DFT results

Measurements on InBi (P4/nmm) find a volume of 29.88 Å³/atom (diffraction). DFT-PBEsol gives InBi (space group No. 123) an average volume per atom of 28.6 Å³/atom.
As measured, Fe (Fm-3m) has a Young's modulus of 120 GPa (austenite (fcc), 1185 K, dynamic technique), a C11 of 154 GPa (γ (fcc), single crystal, 1428 K, adiabatic, approximate), a C12 of 122 GPa (fcc, 1428 K) and a C44 of 77 GPa (γ (fcc), single crystal, 1428 K, adiabatic, approximate). As measured, Fe (Im-3m) has a shear modulus of 81 GPa (298 K). As measured, Fe (α, Im-3m) has a Poisson's ratio of 0.28 (293 K). DFT-PBEsol predicts that γ-Fe (remark: not the ground state; doubtful) has a G<sub>H</sub> of 192.8 GPa, an E<sub>VRH</sub> of 479.6 GPa, a C11 of 468.9 GPa, a C12 of 232.8 GPa, a C44 of 268.0 GPa and a Poisson's ratio (Hill) of 0.243.
revTPSS gives Al5PAs4 (space group R3m) a directionally averaged hole effective mass (harmonic mean) of 0.298 m_e.
GFN1-xTB (tight binding) predicts that PbSi<sub>6</sub>C<sub>5</sub>Ge<sub>2</sub> (space group No. 160) has an average volume per atom of 15.5 Å³/atom.